Calculated properties

DFT-HSE06 predicts that Zr2SSe3 (space group P-1, triclinic) has a calculated minimum vertical band gap of 1.059 eV.
DFT-HSE06 gives Li2CdGeS2Te2 (space group Fmm2) a calculated minimum vertical band gap of 1.309 eV.
BLYP gives Mg3BN3 (space group P63/mmc) (+3% uniaxial strain along [1-100], other dimensions held) a calculated minimum vertical band gap of 1.350 eV.
LC-ωPBE predicts that ZrRu2Si (space group Fm-3m) (-3% uniaxial strain along [001], other dimensions held) has a calculated minimum vertical band gap of 4.899 eV.
HSE03 gives Pb4SSeTe2 (space group P3m1, trigonal) a calculated minimum vertical band gap of 1.274 eV and a harmonic mean of the directional hole effective masses of 0.405 m0.
HSE12s gives In2Ga2PAs3 (space group P3m1, trigonal) a calculated minimum vertical band gap of 0.592 eV.
DFT-HSE06 gives Cd4HgTe5 (space group R3m) (at 8 GPa) a calculated minimum vertical band gap of 1.416 eV. Experiment gives Cd4HgTe5 (alloy, F-43m) at ambient pressure a band gap of 1.05 eV (300 K, optical transmission).
DFT-r2SCAN gives Cs2PbCl2At2 (space group I4/mmm, tetragonal) (-1% [110] uniaxial strain) a calculated minimum vertical band gap of 2.662 eV.